When LuVO4 (I41/amd) is measured, the volume is 12.80 Å³/atom (298 K, diffraction). Within r²SCAN+rVV10, zircon-type LuVO4 (I41/amd, no. 141) is found to have a cell volume per atom of 13 Å³ per atom.
Experiment gives TlInTe2 (I4/mcm) a = 8.478, c = 7.186 Å (diffraction). tetragonal TlInTe2 was studied in PBE0, where its unit cell dimension a equals 8.643 Å and its lattice parameter c equals 7.276 Å.
When Co2MnSn (Fm-3m) is measured, the formation enthalpy is -62.5 kJ/mol, or -0.162 eV per atom (give or take 0.029, at 298 K, by direct synthesis calorimetry). Within BEEF-vdW, with its ensemble's spread, Co2MnSn (Fm-3m) is found to have an E_form of -0.1 eV atom⁻¹.
Within PET-OMATPES (a learned potential that was trained on r²SCAN), at its own relaxed structure and not DFT's, AlB2-type YB2 is found to have an E_form of -0.6 eV atom⁻¹.
Experiment gives NaAsSe2 (Pc) a band gap of 1.75 eV (powder, optical absorption edge). Within G0W0@HSE06, orthorhombic NaAsSe2 (Pbca, no. 61) (on the r2SCAN+rVV10 structure) is found to have a calculated electronic band gap of 2.1 eV.
Nowotny–Juza LiZnP was studied in HSE06, where its calculated Eg^dir equals 2.48 eV.
Measurements on Mn3Si (Fm-3m) find a volume of 11.71 Å³/atom (diffraction). Within PBEsol, cubic Mn3Si (Fm-3m, no. 225) is found to have a cell volume per atom of 11 Å³ per atom.
Experimentally, ZnAs2 (P21/c) has a band gap of 0.92 eV. Within G0W0@HSE06, monoclinic ZnAs2 (on the r2SCAN structure) is found to have a calculated Eg^dir of 1.18 eV.
In the lab, Cs2CO3 (P21/c) shows a formation enthalpy of -1139.7 kJ/mol (298 K). Within PET-MAD (a learned potential that was trained on r²SCAN), at its own relaxed structure and not DFT's, monoclinic Cs2CO3 (P21/c, no. 14) is found to have an E_form of -1.9 eV atom⁻¹.
Within RPBE, FeCr2O4 (Fd-3m) is found to have a spin magnetic moment of Fe of 3.17 μB and a spin magnetic moment of Cr of 2.44 μB.
When PbMoO4 (I41/a) is measured, the bulk modulus is 70.71 GPa (298 K, adiabatic, Hill average from single-crystal elastic constants, ultrasonic pulse). Within MS2, wulfenite (PbMoO4) is found to have a K0 of 75 GPa.
Within r²SCANh, baghdadite (Ca3ZrSi2O9) is found to have a unit cell dimension a of 7.362 Å, a unit-cell edge length b of 10.162 Å, a lattice parameter c of 10.412 Å and a β of 91.10 °.